Simulation summary

Compound & Symmetry & Case & Functional & Remark & Result & experimental value \\
\hline
MgMoO4 & No. 15 & - & HSE & - & calculated band-gap energy 4.5 eV & MgMoO4 (C2/m): optical gap = 4.97 eV (the energy at which the edge's Urbach tails converge, from 100 to 500 K, by optical absorption, on a single crystal) \\
Ga2STe2 & No. 44 & - & PET-OMAD-S (machine-learned potential) & - & average lattice thermal conductivity at 300 K 3.963 W/(m·K); mean κ_lat of the monoisotopic crystal at T = 300 K 4.035 W/(m·K) & - \\
inverse perovskite Ti3InN & - & -2% biaxial strain in the (001) plane & rVV10 & - & calculated band-gap energy 0.0 eV & - \\
MgCd2Zn2O5 & No. 160 & - & LDA & - & calculated min. direct gap 0.168 eV & - \\
La2RhGa & No. 38 & - & SevenNet-l3i5 (machine-learned potential) & doubtful: it relaxed to a cell whose proportions differ from the given one's by over 8% & ΔHf -0.7 eV atom⁻¹ & - \\
LaPt3Cu2 & No. 191 & - & optB88-vdW & doubtful: it includes the strain energy of another functional's geometry & ΔHf -0.7 eV atom⁻¹ & - \\
ZnCd3Te3S & No. 8 & - & PET-MAD-S 1.6 (machine-learned potential) & - & ΔHf -0.6 eV atom⁻¹ & - \\
Pt3B2 & R-3c & - & M11-L & - & calculated band-gap energy 0.0 eV & - \\